| Compound | Symmetry | System | Functional | Volume [Å³/atom] | observed |
|---|---|---|---|---|---|
| Si | C2/m, #12 | under an applied pressure of 0.5 GPa | PET-OMat-S (machine-learned potential) | 21 | Si (Fd-3m) at ambient pressure: volume = 20.02 Å³/atom (diffraction) |
| Hg2SeTe2Zn | Imm2, #44 | - | SOGGA11 | 34 | - |
| BIn2P3 | I-4m2, #119 | - | AM05 | 20 | - |
| AgAuBr2Cl2 | P-1, #2 | under biaxial strain of -4.5% in the (001) plane | rVV10 | 25 | - |
| Co3NiRh2Ti2 | Fmmm, #69 | uniaxially strained by +2.4% along [001] | DFT (PBEsol) | 12 | - |
| CaMg5P4 | P-3m1 | +0.8% biaxial strain in the (0001) plane | PBEsol+D3 | 20 | - |
| Ba2FInO3 | P4/nmm, #129 | - | DFT (PBEsol) | 17 | - |
| As4GeHg2Sn | I-42m, #121 | - | DFT-LDA | 26 | - |
| AuCuRhZn | F-43m, #216 | - | DFT-LDA | 13 | - |
| GaGeLa2Si2 | P-6m2, #187 | - | PET-OMat-S (machine-learned potential) | 23 | - |
| ClFeLiO6 | P312, #149 | - | MACE-MPA-0 (machine-learned potential) | 11 | - |
| Li2RhSb | F-43m, #216 | - | WC | 15 | - |